Task: estimate the r²SCAN+rVV10 result for cubic Li2AgAl (space group Fm-3m).
Answer: DOS within ~0.2 eV of E_F 0.284 states/eV per atom and mean carrier speed at the Fermi energy 11.13 10⁵ m/s

Q: What does CHGNet 0.3.0 (machine-learned potential) give for orthorhombic HfTi2VO8 (space group Pmmm)?
A: The volume is 11.1 Å³ per atom.

Q: What does rev-vdW-DF2 give for a two-dimensional structure of GeSb2S4 (in the GeSb2Se4 lattice) (remark: doubtful)?
A: The electron work function is 6.39 eV.

Q: What does optB88-vdW give for SnS (space group Imm2)?
A: The volume is 25.7 Å³ per atom.
As measured, SnS (Pnma) has a volume of 24.19 Å³/atom (diffraction).

Q: What does DFT-PBE give for tetragonal PbCd4S5 (space group I4/mmm)?
A: The DOS within ~0.2 eV of E_F is 0.079 states/eV per atom.

Task: estimate the DFT-PBEsol result for tetragonal LaYAl2O6 (space group I-42m).
Answer: cell parameter a 5.257 Å, c-axis lattice parameter 7.538 Å, ρ 6.021 g/cm^3, average nearest-neighbor distance 1.993 Å, minimum first-shell distance around Al 1.885 Å and maximum distance from Al to its first-shell neighbors 1.898 Å

Q: What does MS2 give for monoclinic ZrTi5N6 (space group C2/m)?
A: The DOS within ~0.4 eV of E_F is 0.400 states/eV per atom.

Q: What does DFT-PBEsol give for AgInCuSn (space group Pm) (+1.2% biaxial strain in the (001) plane)?
A: The volume is 19.2 Å³ per atom.

Task: estimate the MACE-MPA-0 (machine-learned potential) result for monoclinic AgAlAs2P2 (space group C2).
Answer: Hill-averaged shear modulus G_H 15.93 GPa, polycrystalline Young's modulus (Hill) 42.20 GPa, Hill-averaged Poisson ratio 0.324, longitudinal wave speed c_L in a polycrystal 3.713 km s⁻¹, polycrystalline shear wave velocity 1.894 km s⁻¹ and θ_D from elastic constants 226.9 K

Q: What does DFT-PBE give for orthorhombic FeCoB (space group Amm2) (uniaxial strain ε = -3% along [100])?
A: The volume is 8.7 Å³ per atom.

Task: estimate the DFT-PBE result for trigonal PbGe7 (space group P3m1) (uniaxial strain ε = +2% along [0001]).
Answer: DOS within ~0.2 eV of E_F 0.158 states/eV per atom, strain energy per atom 3.396 meV atom⁻¹ and stress along the uniaxial loading direction (positive for tension) 2.023 GPa

Q: What does DFT (r2SCAN) give for rhombohedral CoPt2NiSi2 (space group R3m) (at 12 GPa)?
A: The computed VBM–CBM gap is 0.00 eV.

Task: estimate the DFT-PBE result for tetragonal ScGa2AlN4 (space group P-42m) (-0.5% (001) biaxial strain).
Answer: m_e* 0.28 m_e

Q: What does DFT-PBEsol give for a sheet of GaS?
A: The electron affinity χ is 3.73 eV.

Task: estimate the DFT-PBEsol result for monoclinic MoCrSb4 (space group P2/m).
Answer: DOS within ~0.4 eV of E_F 0.813 states/eV per atom and maximum local spin moment 2.498 Bohr magnetons

Task: estimate the DFT (LDA) result for cubic VFeSb (space group F-43m).
Answer: volume 15.4 Å³ per atom